| formula | symmetry | case | experiment | method | remark | average volume per atom [Å^3/atom] |
|---|---|---|---|---|---|---|
| orthorhombic NiPdSi2 | Pmc2_1 | +2% biaxial strain in the (100) plane | - | MACE-MPA-0 (machine-learned potential) | - | 14 |
| tetragonal GeBiSbTe4 | I-4m2 | - | - | DFT-PBEsol | - | 31 |
| tetragonal ordered Cd0.5Mg0.5Cl2 | I-4 | - | - | MACE-MPA-0 (machine-learned potential) | doubtful: it relaxed to a cell whose proportions differ from the given one's by over 8% | 35 |
| cubic TiZrSr2O6 | Fm-3m | - | - | PET-OMat-S+D3(BJ) (machine-learned potential) | - | 13 |
| CoCuAl2 | Fm-3m | - | - | DFT-PBE | - | 12 |
| 3R-molybdenum disulphide | - | +0.75% biaxial strain in the (0001) plane | unstrained MoS2 (R3m): volume = 17.73 Å³/atom (diffraction) | SevenNet-l3i5+D3(BJ) (machine-learned potential) | - | 18 |
| c-boron phosphide | - | +1.5% biaxial strain in the (001) plane | unstrained BP (F-43m): volume = 11.77 Å³/atom (diffraction) | DFT-PBEsol | - | 12 |
| rhombohedral ordered Sn0.25Ge0.75 | R3m | - | - | DFT-PBE | - | 27 |